Q: What does MEAM (force field) give for α-cobalt metal [P6₃/mmc, #194] (at 20 GPa) (remark: without LO-TO splitting)?
A: The highest Γ-point phonon frequency is 322 cm-1.

Q: What does PBE give for B2 TiRu (+1.2% biaxial strain in the (111) plane)?
A: The V/N is 15 Å3/atom.
In experiments on unstrained TiRu (Pm-3m), the volume is 14.42 Å³/atom (diffraction).

Task: estimate the PBEsol result for Ga₂AlPAs₂ [Pm, #6].
Answer: hole conductivity effective mass (directional harmonic mean) 0.160 mₑ

Task: estimate the PBEsol result for NiBe₃ [Pm3̄m, #221].
Answer: near-Fermi-level density of states (DOS, window half-width ≈ 0.2 eV) 0.316 states/eV per atom, average v_F 8.274 10⁵ m/s, Hill-averaged shear modulus G_H 76.50 GPa, Hill Young's modulus E_H 197.9 GPa, C11 189.4 GPa and C12 144.8 GPa